Calculations on tetragonal barium peroxide (I4/mmm, no. 139) (under +3% shear between [001] and [110]) with DFT (r2SCAN) (remark: without LO-TO splitting) yield a highest optical phonon frequency at Γ of 911 1/cm. In experiments on unstrained BaO2 (I4/mmm), the highest zone-centre phonon is 843 cm⁻¹ (powder, Raman).
With DFT (PBEsol), we obtain for Ga3N2Sb (Cm) (remark: without LO-TO splitting) a highest optical phonon frequency at Γ of 717 1/cm.
Calculations on CdHgZn$_2$S$_4$ (R3m, no. 160) (-4.5% [11$\bar{2}$0] uniaxial strain) with MACE-MPA-0 (machine-learned potential) (remark: without LO-TO splitting) yield a highest optical phonon frequency at Γ of 312 1/cm.
With DFT (PBEsol), we obtain for MgHg$_3$Te$_4$ (Amm2, no. 38) (fixed CdHg$_3$Te$_4$ cell) (remark: without LO-TO splitting) a highest optical phonon frequency at Γ of 243 1/cm.
With DFT (PBEsol), we obtain for AlAg2NaCl6 (R3, rhombohedral) (remark: without LO-TO splitting) a highest optical phonon frequency at Γ of 336 1/cm.
Calculations on orthorhombic copper germanium selenide (+1% (001) biaxial strain, out-of-plane dimension fixed) with PET-MAD-S 1.6 (machine-learned potential) (remark: without LO-TO splitting) yield a highest optical phonon frequency at Γ of 255 1/cm.
With BEEF-vdW, we obtain for NiNb (P2$_1$/m, no. 11) (remark: without LO-TO splitting) a highest optical phonon frequency at Γ of 244 1/cm.
Calculations on Y$_2$ZnIn (Fm$\bar{3}$m, no. 225) ((110) biaxial strain, ε = +0.5%) with CHGNet 0.3.0 (machine-learned potential) (remark: without LO-TO splitting) yield a highest optical phonon frequency at Γ of 96 1/cm.
Calculations on InGa$_3$PSb$_3$ (P3m1, no. 156) with DFT (PBEsol) (remark: without LO-TO splitting) yield a highest optical phonon frequency at Γ of 311 1/cm.
Calculations on spinel nickel germanate (under 4 GPa) with DFT (r2SCAN) (remark: without LO-TO splitting) yield a highest optical phonon frequency at Γ of 759 1/cm.
Calculations on VSe (P63/mmc) (-2% uniaxial strain along [0001]) with DFT (r2SCAN) (remark: not the ground state; without LO-TO splitting) yield a highest optical phonon frequency at Γ of 263 1/cm.
With SevenNet-l3i5 (machine-learned potential), we obtain for MnCo$_2$Pb$_3$ (Cmmm, no. 65) (fixed MnCo$_2$Sn$_3$ cell) (remark: without LO-TO splitting) a highest optical phonon frequency at Γ of 210 1/cm.
With DFT (PBEsol), we obtain for SrPbF6 (Fm-3m) (remark: without LO-TO splitting) a highest optical phonon frequency at Γ of 549 1/cm.
Calculations on tetrapalladium sulfide (P$\bar{4}$2$_1$c, no. 114) (+1.2% [100] uniaxial strain) with DFT (PBEsol) (remark: without LO-TO splitting) yield a highest optical phonon frequency at Γ of 322 1/cm.
With DFT (r2SCAN), we obtain for sodium selenide (Fdd2, no. 43) (remark: without LO-TO splitting) a highest optical phonon frequency at Γ of 220 1/cm.
With hybrid DFT (HSE06), we obtain for Ba2N2F (C2/c) (remark: without LO-TO splitting) a highest optical phonon frequency at Γ of 1352 1/cm.
Calculations on CsMg$_4$PAs$_2$ (P4/mmm, no. 123) (under 1.5 GPa) with r2SCAN+D3(BJ) (remark: without LO-TO splitting) yield a highest optical phonon frequency at Γ of 338 1/cm.
Calculations on TaPtS3Se (P3m1) with rVV10 (remark: without LO-TO splitting) yield a highest optical phonon frequency at Γ of 336 1/cm.
With MACE-MPA-0 (machine-learned potential), we obtain for Ti$_5$TaAl$_2$C$_4$ (P$\bar{3}$m1, no. 164) (remark: without LO-TO splitting) a highest optical phonon frequency at Γ of 657 1/cm.
With hybrid DFT (HSE06), we obtain for Pb$_4$MgS$_5$ (R$\bar{3}$m, no. 166) (under 0.5 GPa) (remark: without LO-TO splitting) a highest optical phonon frequency at Γ of 290 1/cm.
With PET-OMat-S (machine-learned potential), we obtain for LuSc3O6 (R-3) (remark: without LO-TO splitting) a highest optical phonon frequency at Γ of 620 1/cm.
With MACE-MPA-0 (machine-learned potential), we obtain for ZrPtGe (P$\bar{6}$2m, no. 189) (remark: without LO-TO splitting) a highest optical phonon frequency at Γ of 229 1/cm.
Calculations on Mg$_3$Zn$_3$S$_2$Se$_4$ (Cm, no. 8) (+1% [010] uniaxial strain) with MACE-MPA-0 (machine-learned potential) (remark: without LO-TO splitting) yield a highest optical phonon frequency at Γ of 321 1/cm.
With Stillinger-Weber (force field), we obtain for HgZn3S4 (Cm) (at 2 GPa) (remark: without LO-TO splitting) a highest optical phonon frequency at Γ of 473 1/cm.